Simulation summary

MgZnSn2O6 (space group R3) by PBE+D3 → formation energy -1.73 eV per atom
OTeZr (space group I-4m2) by PBEsol → volume 21.5 Å³ per atom
zinc metastannate (space group R32), at 5 GPa by SevenNet-0 (machine-learned potential) → volume 11.5 Å³ per atom
AgLiO6Ta2 (space group R3) by MACE-MPA-0 (machine-learned potential) (remark: without LO-TO splitting) → highest zone-center phonon 890 cm⁻¹
Na2Re2AsP (space group P4mm), +3% biaxial strain in the (001) plane by PBE → density of states within about 0.2 eV of the Fermi level 0.588 states/eV per atom, energy relative to the unstrained cell 18.89 meV/atom, mean in-plane stress, positive in tension 5.167 GPa
ZrHfSi2 (space group Pmmm), on the lattice of ZrTiSi2 by LAK → mean Fermi velocity 6.182 10⁵ m/s
lead(II) oxide (space group P6_3/mmc) by PBE+D3(BJ) → formation energy -0.91 eV per atom; vs experimental value: PbO (phase not stated): formation enthalpy -217.86 kJ/mol, or -1.129 eV/atom (298 K)
InNi2Sn (space group P4mm), at 4 GPa by PBEsol → density of states within about 0.2 eV of the Fermi level 0.390 states/eV per atom, mean Fermi velocity 5.916 10⁵ m/s
Co3F12Te (space group I4/mmm) by PBE+U → magnetic moment 0.31 μB per atom
C2HfNb (space group Imma) by MACE-MPA-0 (machine-learned potential) → formation energy -0.81 eV per atom
AsGa2P (space group P3m1), +4.5% shear strain between [11-20] and [1-100] by PET-OMat-S+D3(BJ) (machine-learned potential) → lowest optical phonon at the zone centre (negative if imaginary) 58.00 cm⁻¹
indium nitride (space group P-6m2) by GFN1-xTB (tight binding) (remark: doubtful: it relaxed to a cell whose proportions differ from the given one's by over 8%) → volume 16.8 Å³ per atom; vs experimental value: InN (P63mc): volume 15.39 Å³/atom (diffraction)
CO6Sn2 (space group C222), at 12 GPa by PBE → theoretical band gap 1.41 eV
copper (space group I4/mmm) by PBEsol → density of states within about 0.2 eV of the Fermi level 0.305 states/eV per atom, mean Fermi velocity 10.88 10⁵ m/s
HfNbSi2 (space group Pmmn) by PBE → formation energy -0.42 eV per atom
AlAs3Ga4P2 (space group R3m), -1% biaxial strain in the (0001) plane by LDA → lattice constant a 3.875 Å, lattice constant c 48.13 Å, density 4.716 g/cm³, mean distance to the nearest neighbour 2.373 Å, shortest distance from Ga to its first shell of neighbours 2.342 Å, longest distance from Ga to its first shell of neighbours 2.426 Å
AlLuN4Sc2 (space group I4/mmm), at 6 GPa by PBE → theoretical band gap 0.23 eV
TiTaCSi (space group R3m) by LDA → density of states within about 0.2 eV of the Fermi level 0.594 states/eV per atom, mean Fermi velocity 4.319 10⁵ m/s
MoSSe (space group P-6m2) by GW (G₀W₀@PBEsol) → theoretical band gap 1.05 eV; vs experimental value: MoSSe (P3m1): band gap 1.96 eV (film, 1 layer, 13 K, scanning tunnelling spectroscopy)
AsCaTe3 (space group R-3) by PBE+D3(BJ) → lowest optical phonon at the zone centre (negative if imaginary) 23.53 cm⁻¹
titanium orthosilicate (space group P2_1/c) by PBE0+D3(BJ) → theoretical band gap 3.94 eV
AlGaSb4Sc2 (space group P3m1) by PBEsol → hole mass (harmonic mean over directions) 0.203 m_e
As4La4OZn (space group P-43m), +1.5% biaxial strain in the (001) plane by SevenNet-l3i5+D3(BJ) (machine-learned potential) → energy relative to the unstrained cell 3.756 meV/atom, mean in-plane stress, positive in tension 1.589 GPa
GaInSeTe (space group P-6m2), +1% biaxial strain in the (0001) plane by PBE+D3(BJ) → volume 30.0 Å³ per atom